Task: estimate the r2SCAN+U+rVV10 result for Cl4MnRb (No. 14).
Answer: density 2.84 g/cm³ and energy above competing phases 51 meV/atom

Q: What does r2SCAN+U give for Co2Li3O6 (No. 43)?
A: The calculated band gap is 0.9 eV.

Q: What does r2SCAN+U give for F6K2NiPd (No. 123)?
A: The density is 4.18 g/cm³ and the energy above competing phases is 13 meV/atom.

Task: estimate the DD-r2SCANH with spin-orbit coupling result for As4IO6Rb (No. 191).
Answer: calculated band gap 4.5 eV

Q: What does DFT-r2SCAN give for Rh3S12Sc5 (No. 148)?
A: The magnetic moment is 0.0 μB/atom.

Task: estimate the DFT-PBE result for half-Heusler MgPtSn.
Answer: magnetic moment 0.0 μB/atom

Task: estimate the r2SCAN+rVV10 result for C2FeN2S2 (No. 12).
Answer: largest atomic moment 3.22 μB, magnetisation 0.00 T and lead of parallel spins over the best other order -14 meV per magnetic atom
Experiment gives it an ordered moment of 4.95 μB (for Fe, 10 K, neutron powder diffraction).

Task: estimate the r2SCAN+D4 result for Cl4O3S2 (No. 2).
Answer: magnetic moment 0.0 μB/atom